| Formula | Space group | Case | Method | Remark | Result | observed |
|---|---|---|---|---|---|---|
| Ta3Ni | Pm-3n | - | PET-OMat-S (machine-learned potential) | - | min. optical phonon freq. at Γ (imag. as negative) 82.54 cm⁻¹ | - |
| C14H12F4At2N2 | P2_1/c | - | r2SCAN+D4 | - | calculated smallest direct gap 3.307 eV | - |
| Lu2Pt5Si2 | P4/mmm | - | HSEsol | - | electronic DOS in a window of about ±0.2 eV centered on the Fermi energy 0.250 states/eV per atom | - |
| S7O6F30 | R-3 | - | rVV10 | - | calculated band gap E_g 2.56 eV | - |
| Pd2Si3 | P63/mmc | - | DFT-HSE06 | without LO-TO splitting | highest optical phonon frequency at Γ 337 cm⁻¹ | - |
| Ta6W5Nb | Immm | -1.5% biaxial strain in the (001) plane | DFT-PBEsol | - | electronic DOS in a window of about ±0.4 eV centered on the Fermi energy 0.813 states/eV per atom; average in-plane stress (tensile positive) -5.263 GPa | - |
| CaZrSO6 | P312 | - | BEEF-vdW | - | bulk modulus B 104 GPa | - |
| Cu2Bi2O2SSe | P4mm | - | HSE06+D3(BJ) | - | calculated smallest direct gap 1.507 eV | BiCuOS0.5Se0.5 (alloy, P4/nmm): band gap 0.89 eV (infrared diffuse reflectance) |
| CrAu3 | Pm-3m | -2% (001) biaxial strain | TM | - | electronic DOS in a window of about ±0.2 eV centered on the Fermi energy 0.416 states/eV per atom; average v_F 5.434 10⁵ m/s; spin polarization near the Fermi level 5.35 %; largest local spin magnetic moment μ_spin 3.779 μB | - |
| Pb4HgSe2Te3 | I4mm | - | DFT-r2SCAN | - | electronic DOS in a window of about ±0.2 eV centered on the Fermi energy 0.358 states/eV per atom | - |
| Co2AgCuAl6 | P3m1 | P = 12 GPa | DFT-HSE06 | - | electronic DOS in a window of about ±0.2 eV centered on the Fermi energy 0.237 states/eV per atom | - |
| ordered AlP0.2As0.8 | R-3m | - | MS-PBEl | - | electronic DOS in a window of about ±0.2 eV centered on the Fermi energy 0.331 states/eV per atom | - |
| ordered PbSe0.25S0.75 | Cmmm | - | DFT-r2SCAN | - | mean atomic volume 27.4 Å³ per atom | - |
| Sr2Ni3 | P-3m1 | - | DFT-r2SCAN | - | formation energy from the elements -0.05 eV atom⁻¹ | - |
| CaCu2O3 | Pmmn | -1% (001) biaxial strain | MGGAC | - | electronic DOS in a window of about ±0.4 eV centered on the Fermi energy 0.277 states/eV per atom | - |
| Mn2FeCoO4 | I-4 | - | DFT-r2SCAN | not the ground state | electronic DOS in a window of about ±0.2 eV centered on the Fermi energy 0.468 states/eV per atom; spin polarization near the Fermi level -35.02 %; largest local spin magnetic moment μ_spin 4.347 μB | - |
| Pd5Mn2Sb | I4/mmm | - | DFT-HSE06 | - | electronic DOS in a window of about ±0.2 eV centered on the Fermi energy 0.302 states/eV per atom; largest local spin magnetic moment μ_spin 4.423 μB | - |
| YAu2Al | Fm-3m | - | DFT (LDA) | - | electronic DOS in a window of about ±0.2 eV centered on the Fermi energy 0.410 states/eV per atom | - |
| CoCrH6 | R-3 | - | DFT-HSE06 | - | largest local spin magnetic moment μ_spin 3.105 μB; median of the energy distribution of optical transitions 3.845 eV | - |
| PbHfSe3 | Pm-3m | - | MS2 | doubtful: the gap is so narrow that the bands may be inverted | effective mass of electrons 0.20 m₀ | - |
| NaAg2AlH6 | Fm-3m | - | DFT-r2SCAN | - | mean atomic volume 10.5 Å³ per atom | - |
| YLuSb | P4/nmm | - | DFT-PBEsol | without LO-TO splitting | highest optical phonon frequency at Γ 160 cm⁻¹ | - |
| TiCo | Pm-3m | - | DFT-r2SCAN | doubtful | net magnetic moment μ 0.44 μ_B/atom | - |
| Pb2HgSeTe2 | Imm2 | - | r2SCAN+SOC | - | formation energy from the elements -0.30 eV atom⁻¹ | - |